Computed values

Measurements on HfS2 (P-3m1) find a = 3.635, c = 5.856 Å and a density of 6.03 g/cm³. With PBE+D3(BJ), we obtain for 1T-HfS₂ a lattice constant a of 3.605 Å, a lattice constant c of 5.746 Å, a density of 6.229 g/cm³, a mean distance to the nearest neighbour of 2.541 Å, a shortest distance from Hf to its first shell of neighbours of 2.541 Å and a longest distance from Hf to its first shell of neighbours of 2.541 Å.

When Ni3Ta (Pmmn) is measured, a = 4.25, b = 5.114, c = 4.542 Å (diffraction, on the paper's own axes). Calculations on orthorhombic Ni₃Ta in Pmmn, orthorhombic with DFT (PBE) yield a lattice constant a of 4.250 Å, a lattice constant b of 5.115 Å, a lattice constant c of 4.553 Å, a density of 11.98 g/cm³, a mean distance to the nearest neighbour of 2.536 Å and a shortest distance from Ta to its first shell of neighbours of 2.561 Å.